* orthorhombic ScFeCo in No. 74: PBE atomic volume 14 Å^3/atom
* triclinic FeZrF6 in No. 2: r2SCAN+U volumetric mass density 3.51 g/cm³, E_compound − E_competing phases 20 meV/atom
* hexagonal CsBF4 in No. 186: an optimally tuned hybrid with spin-orbit coupling computed band gap 13.2 eV
* monoclinic NaMg2AlS4 in No. 8: HSE06 computed Eg (direct) 3.52 eV
* orthorhombic NiZn2Ga2 in No. 69: r2SCAN volumetric mass density 6.62 g/cm³, cohesive energy (E_coh) 2.74 eV atom⁻¹, N(EF) 0.48 per eV per atom
* MnHfO3 in R-3: PBE volumetric mass density 7.56 g/cm³, cohesive energy (E_coh) 6.48 eV atom⁻¹
* monoclinic Be10Mn3O16 in No. 10: r2SCAN+U maximum local moment m_max 2.46 μB, magnetisation μ0M 0.00 T
* trigonal Ac2Mg3P4 in No. 156: r2SCANh atomic volume 26 Å^3/atom
* vacancy-ordered double perovskite Cs2TeCl6: HSE06 computed band gap 3.3 eV [experimental value: optical gap 2.51 eV (powder, optical absorption edge)]
* Ca3SbCl3 in Pm-3m: HSE06 computed Eg (direct) 2.68 eV
* CaTiS2 in R-3m: PBEsol (remark: the magnetic order is undecided) magnetic moment 0.0 μB per atom
* rhombohedral Mg3Cr2Tc3O12 in No. 146: r2SCAN+U computed Eg (direct) 1.76 eV
* monoclinic RbV3O6 in No. 12: r2SCAN+U volumetric mass density 3.67 g/cm³
* triclinic Li2ZnB2O5 in No. 1: HSE06 atomic volume 9 Å^3/atom
* tetragonal LiFeO2 in No. 92: r2SCAN computed band gap 2.5 eV
* monoclinic CaMgVN3 in No. 9: r2SCAN atomic volume 13 Å^3/atom
* TlSb in P21/c: r2SCAN+rVV10 atomic volume 32 Å^3/atom [experimental value: TlSb (Pm-3m): volume 28.76 Å³/atom (diffraction)]
* tetragonal BiPd2O4 in No. 88: r2SCAN+rVV10 formation energy from the elements -0.9 eV atom⁻¹
* hexagonal NbMo3Be3 in No. 187: r2SCAN+rVV10 magnetic moment 0.0 μB per atom
* HoBi2O4Br in P4/mmm: PBE G 35 GPa, Young's modulus (Y) 90 GPa
* orthorhombic CsPdF5 in No. 71, spin-paired calculation: r2SCAN+rVV10 atomic volume 18 Å^3/atom
* orthorhombic SrGeO3 in No. 63: HSE06 computed Eg (direct) 5.00 eV, volumetric mass density 4.39 g/cm³, E_compound − E_competing phases 62 meV/atom [experimental value: SrGeO3 (cubic perovskite, Pm-3m): smallest direct gap 3.5 eV; SrGeO3 (triclinic, P-1): density 4.47 g/cm³ (direct density measurement)]
* rhombohedral CsIrS2 in No. 166: r2SCAN atomic volume 23 Å^3/atom
* elpasolite Cs2KVF6: r2SCAN+U volumetric mass density 4.22 g/cm³, E_compound − E_competing phases -45 meV/atom [experimental value: density 4.2 g/cm³ (elpasolite, powder)]
* orthorhombic LiClO4 in No. 31: r2SCAN+rVV10 exfoliation energy (E_exf) 14.7 meV/Å^2
* tetragonal Rb4Pb4Sn5 in No. 79: PBE formation energy from the elements -0.2 eV atom⁻¹
* rhombohedral KRhF6 in No. 148: r2SCAN formation energy from the elements -2.1 eV atom⁻¹
* Li3Mn5N8 in R-3m: r2SCAN formation energy from the elements -0.5 eV atom⁻¹
* tetragonal MnCoPt2 in No. 119: r2SCAN+rVV10 volumetric mass density 14.98 g/cm³, E_compound − E_competing phases 121 meV/atom, cohesive energy (E_coh) 5.52 eV atom⁻¹, N(EF) 0.60 per eV per atom
* hexagonal Ta2Re2Co3 in No. 191: r2SCAN volumetric mass density 15.70 g/cm³, cohesive energy (E_coh) 6.54 eV atom⁻¹, N(EF) 0.79 per eV per atom
* monoclinic Li5CSe2 in No. 12: r2SCAN atomic volume 16 Å^3/atom
* orthorhombic NiGa3 in No. 63: r2SCAN formation energy from the elements -0.2 eV atom⁻¹